Computed values

Q: What does HSE give for AlSH (space group P6̄m2) (remark: doubtful: it includes the strain energy of another functional's geometry)?
A: The E_form is -0.1 eV per atom.

Q: What does HSE give for Ba₂ZnH₆ (space group P3̄m1) (+2.4% equibiaxial strain in (0001), other strain components zero)?
A: The theoretical smallest direct gap is 2.527 eV.

Task: estimate the r²SCAN+rVV10 result for CdSnS₂ (space group Amm2).
Answer: electronic density of states near the Fermi level (within about 0.2 eV) 0.151 states/eV per atom and mean carrier speed at the Fermi energy 3.787 10⁵ m/s

Q: What does r²SCAN give for wolframite-type GaTaO₄ (uniaxially strained by +0.5% along [100]) (remark: without LO-TO splitting)?
A: The ω_max(Γ) is 839 cm-1.

Q: What does GGA-PBEsol give for Be₃CdZn₃S₇ (space group R3m)?
A: The ε(0) is 9.

Task: estimate the PET-OMat-S (machine-learned potential) result for MgAg₂SiSe₄ (space group I4̄).
Answer: E_form -0.5 eV per atom

Q: What does r²SCAN give for Ga₂AlN₃ (space group P3m1) (uniaxially strained by +1.5% along [0001])?
A: The E_strain is 2.953 meV atom⁻¹ and the tension-positive uniaxial stress is 5.923 GPa.

Q: What does GGA-PBEsol give for MgV₂S₆ (space group C2/m) (remark: doubtful)?
A: The ⟨ε_∞⟩ is 10.99 and the static refractive index n(0) averaged over directions is 3.315.

Q: What does GGA-PBEsol give for Mg₅SSe₄ (space group Immm)?
A: The transverse elastic wave velocity in the polycrystal is 3.405 km/s and the θ_D from elastic constants is 415.7 K.

Q: What does r²SCAN give for BaSnF₄ (space group Amm2) (at the lattice parameters of BaGeF₄)?
A: The min. optical phonon freq. at Γ (imag. as negative) is 84.78 cm-1, the ⟨ε_∞⟩ is 2.723 and the static refractive index n(0) averaged over directions is 1.650.

Q: What does PBEsol+DMFT give for RuPdSi (space group F4̄3m)?
A: The maximum long-time d-shell magnetic moment in the paramagnetic phase is 0.127 μB, the maximum equal-time d-shell moment is 1.459 μB and the quasi-particle mass in units of the bare band mass is 1.157.

Q: What does PBEsol+DMFT give for WRu2Zn (space group Fm-3m) (at 10 GPa)?
A: The maximum long-time d-shell magnetic moment in the paramagnetic phase is 0.000 μB, the maximum equal-time d-shell moment is 1.453 μB and the quasi-particle mass in units of the bare band mass is 1.063.

Q: What does DFT-LDA give for AgAuIn₂Se₄ (space group I4̄) (remark: doubtful: it includes the strain energy of another functional's geometry)?
A: The E_form is -0.3 eV per atom.

Task: estimate the r²SCAN+D3(BJ)-ATM result for Na₂HgSiS₃Te (space group Cm).
Answer: CBM effective mass 0.23 m_e

Q: What does SCAN give for Li3Tl (space group Fm-3m)?
A: The volume per atom is 18 Å^3/atom.
In experiments on it, the volume is 18.55 Å³/atom (diffraction).

Task: estimate the WC result for HgAlSI (space group P3m1).
Answer: hole effective mass (harmonic mean over directions) 0.545 m_e

Q: What does rVV10 give for BiSbTe₂S (space group P2/m)?
A: The volume per atom is 32 Å^3/atom.

Task: estimate the GGA-PBEsol result for InGa₂PSb₂ (space group P3m1) (at the lattice parameters of InGa₂PAs₂).
Answer: theoretical VBM–CBM gap 0.0 eV

Task: estimate the r²SCAN result for In2Al3As4Bi (space group R3m) (remark: doubtful: the gap is so narrow that the bands may be crossed or inverted).
Answer: theoretical smallest direct gap 0.103 eV

Q: What does MACE-MPA-0 (machine-learned potential) give for Sr₃Sc₂Ag₂O₅Se₂ (space group I4/mmm)?
A: The E_form is -2.5 eV per atom.

Q: What does GGA-PBEsol give for AgGaSTe (space group I2₁2₁2₁)?
A: The CBM effective mass is 0.08 m_e.

Q: What does HSE give for HfRuGa₅ (space group P4/mmm) (remark: without LO-TO splitting)?
A: The ω_max(Γ) is 277 cm-1.

Task: estimate the HSE result for Hf2Pt3Al (space group R-3m).
Answer: min. optical phonon freq. at Γ (imag. as negative) -43.59 cm-1

Q: What does HSE give for Sb₂CrO₂Se₃ (space group I4/mmm)?
A: The theoretical VBM–CBM gap is 0.0 eV.

Q: What does PET-MAD-S 1.6 (machine-learned potential) give for BaAsH (space group R3m)?
A: The c44 is 27.29 GPa, the Poisson's ratio (Hill) is 0.256, the longitudinal wave speed c_L in a polycrystal is 3.620 km/s, the transverse elastic wave velocity in the polycrystal is 2.073 km/s and the θ_D from elastic constants is 231.4 K.

Task: estimate the GGA-PBEsol result for Ag₂PtF₆ (space group R3̄).
Answer: CBM effective mass 0.56 m_e

Q: What does HSE give for Si3GeSn2 (space group I-4m2) (+3% biaxial strain in the (001) plane)?
A: The theoretical VBM–CBM gap is 0.4 eV.

Q: What does r²SCAN+D3(BJ) give for GaIn2B2N5 (space group Cm)?
A: The CBM effective mass is 0.22 m_e.

Task: estimate the GGA-PBEsol result for Pd₅SnAs (space group P4/mmm).
Answer: electronic density of states near the Fermi level (within about 0.2 eV) 0.480 states/eV per atom, G_VRH 46.93 GPa, VRH Young's modulus 129.1 GPa, c11 223.2 GPa, c12 154.1 GPa and c13 144.9 GPa

Q: What does MACE-MPA-0 (machine-learned potential) give for Sr2AgCu (space group R3m) (remark: without LO-TO splitting)?
A: The ω_max(Γ) is 151 cm-1.

Q: What does r²SCAN give for YFeSi₂ (space group C2/m)?
A: The volume per atom is 16 Å^3/atom.

Q: What does HSE give for CsRb₂I₃ (space group P3̄m1)?
A: The theoretical VBM–CBM gap is 4.8 eV.